Task: estimate the r²SCAN+rVV10 result for rhombohedral ScInAsCl in #160 (under an applied pressure of 4 GPa).
Answer: softest optical mode frequency at q = 0 (negative if unstable) 37.56 cm⁻¹

Task: estimate the PBE result for a sheet of MoSeTe (+3.6% biaxial strain in its plane).
Answer: effective mass of electrons 0.50 m_0

Task: estimate the PBEsol result for a freestanding sheet of GeBiInTe₄ (remark: without LO-TO splitting).
Answer: top zone-centre optical mode 162 cm⁻¹

Q: What does PBE give for wurtzite LiCl?
A: The softest optical mode frequency at q = 0 (negative if unstable) is 74.97 cm⁻¹, the relative permittivity εr (electronic contribution, averaged over directions) is 2.457, the static refractive index n(0) averaged over directions is 1.568 and the optical birefringence (extraordinary minus ordinary) is 0.010.
Measurements on LiCl (Fm-3m) find an electronic permittivity of 2.75 (optical) and a refractive index of 1.662 (at 589.3 nm, immersion method).

Q: What does r2SCAN give for cubic GeSe in #216?
A: The relative energy vs. the R3m polymorph is 315.4 meV per atom.

Q: What does PBE give for trigonal In₆PAs₃Sb₂ in #156 ((0001) biaxial strain, ε = -3.6%)?
A: The calculated band gap is 0.00 eV.

Task: estimate the optB88-vdW result for WC-type NbN in #187.
Answer: DOS within ~0.2 eV of EF 0.115 states/eV per atom

Q: What does rSCAN give for a sheet of W3Se5S (remark: doubtful)?
A: The ionization energy is 5.31 eV.

Task: estimate the rev-vdW-DF2 result for rhombohedral GeSb₂Te₄ in #160.
Answer: formation energy -0.11 eV/atom
When GeSb2Te4 (phase not stated) is measured, the formation enthalpy is -92 kJ/mol, or -0.136 eV/atom.

Task: estimate the HSE06@PBE result for wurtzite BN (ε = +3% along [0001], all other strain components zero).
Answer: calculated Eg (direct) 9.293 eV
When BN (hexagonal layered, P63/mmc) is measured, the smallest direct gap is 6.36 eV (film, 300 K, photocurrent excitation spectroscopy).

Task: estimate the PBE+U result for triclinic Ni₃CoRb₂F₁₀ in #2.
Answer: cell parameter a 6.242 Å, unit cell dimension b 7.069 Å and unit-cell parameter c 7.292 Å

Task: estimate the rev-vdW-DF2 result for monoclinic Sn₈S₃Se₃Te₂ in #6.
Answer: cell parameter a 4.593 Å, unit cell dimension b 4.191 Å, unit-cell parameter c 23.18 Å, ρ_calc 5.723 g/cm^3, mean distance to the closest neighbouring atom 2.749 Å and β (conventional cell) 90.05 deg

Task: estimate the PBE+D3 result for GeSSe in P3m1 (-1.6% biaxial strain in the (0001) plane) (remark: without LO-TO splitting).
Answer: top zone-centre optical mode 352 cm⁻¹

Task: estimate the PBEsol result for monoclinic W₂TaSi₆ in #12.
Answer: DOS within ~0.2 eV of EF 0.239 states/eV per atom

Q: What does SevenNet-l3i5+D3(BJ) (machine-learned potential) give for LuScF6 in P-3m1 (remark: without LO-TO splitting)?
A: The top zone-centre optical mode is 598 cm⁻¹.

Q: What does PBE+D3(BJ) give for AgBiO2 in P4mm?
A: The formation energy is -0.60 eV/atom.